[optB86b-vdW] Fr1 I2 Tl1 (space group R-3m, #166): mean atomic volume = 50 Å^3/atom
[LDA] CaNiAgSi2 (space group I-4m2): mean atomic volume = 16 Å^3/atom
[HSE06] 2H-SiC (space group P63mc): mean atomic volume = 10 Å^3/atom; vs experiment: volume = 10.34 Å³/atom (diffraction)
[r2SCAN] Cu8 Si1 Sn1 (space group P4/m, #83): mean atomic volume = 13 Å^3/atom
[mBEEF] B1 Ga1 Ti3 (space group Pm-3m, #221): mean atomic volume = 15 Å^3/atom
[PBEsol] N4 Ru1 Sr4 (space group C2/c, #15): mean atomic volume = 18 Å^3/atom
[vdW-DF2] Cu1 Pd1 Zn2 (space group Pmmn, #59): mean atomic volume = 15 Å^3/atom
[mBEEF] As4 Zr3 (space group I-43d, #220): mean atomic volume = 19 Å^3/atom
[HSE06] B3 C1 Mo6 (space group Amm2, #38): mean atomic volume = 11 Å^3/atom
[PBEsol] As4 Cd3 Hg1 Sb4 (space group R3m, #160), +1.5% biaxial strain in the (0001) plane: mean atomic volume = 25 Å^3/atom
[r2SCAN+rVV10+SOC] NbF4 (niobium tetrafluoride) (space group I4/mmm, #139), +2% uniaxial strain along [100]: mean atomic volume = 13 Å^3/atom
[r2SCAN+rVV10] YCoRuP2 (space group F222): mean atomic volume = 14 Å^3/atom
[MS1] Ba2 Bi1 Nb1 O6 (space group R-3, #148): mean atomic volume = 16 Å^3/atom
[r2SCAN+rVV10] Si3 Sn1 (space group P-6m2, #187): mean atomic volume = 23 Å^3/atom
[r2SCAN] Ba1 Sc2 Sr1 Te6 (space group Cm, #8): mean atomic volume = 38 Å^3/atom
[MACE-MPA-0 (machine-learned potential)] LaAuGaAl2 (space group Imm2): mean atomic volume = 21 Å^3/atom
[TM] Ba3 O9 Sc4 (space group R-3m, #166): mean atomic volume = 14 Å^3/atom
[SCAN+rVV10] Ag2 Al2 La1 (space group I4/mmm, #139): mean atomic volume = 21 Å^3/atom
[PBEsol] Eu1 Ge2 Ir2 (space group Fmmm, #69): mean atomic volume = 18 Å^3/atom
[HISS] Ge1 Li1 Sb1 (space group P6_3mc, #186): mean atomic volume = 24 Å^3/atom
[r2SCAN+D3(BJ)] ZrGeO4 (zirconium germanate) (space group I4_1/amd, #141): mean atomic volume = 12 Å^3/atom; vs experiment: ZrGeO4 (I41/a): volume = 10.41 Å³/atom (diffraction)
[LAK] Al1 Ga1 Pt2 Sr1 (space group I-4m2, #119): mean atomic volume = 21 Å^3/atom
[r2SCAN] C6 Ge3 Sn1 (space group I-4m2, #119): mean atomic volume = 11 Å^3/atom
[HISS] Ta1 Ti1 Zn2 (space group P4/mmm, #123): mean atomic volume = 16 Å^3/atom
[LDA] ScGaAl2N4 (space group P3m1), -1% uniaxial strain along [0001]: mean atomic volume = 11 Å^3/atom
[PBEsol] Mg2BN2Br (space group C2/c), at 8 GPa: mean atomic volume = 13 Å^3/atom
[r2SCAN] Li2 Se2 Sr1 (space group P-3m1, #164): mean atomic volume = 23 Å^3/atom
[GFN1-xTB (tight binding)] B4PAs2Sb (space group R3m): mean atomic volume = 14 Å^3/atom
[PET-OMAD-S (machine-learned potential)] C2 Hf1 Zr2 (space group C2/m, #12): mean atomic volume = 15 Å^3/atom
[r2SCAN] B1 C2 Ga3 Rh4 Y2 (space group Amm2, #38): mean atomic volume = 16 Å^3/atom
[r2SCAN] C1 O1 Sc6 Zn2 (space group Fm-3m, #225): mean atomic volume = 17 Å^3/atom
[PBEsol] Ca1 Pb4 S5 (space group Immm, #71): mean atomic volume = 25 Å^3/atom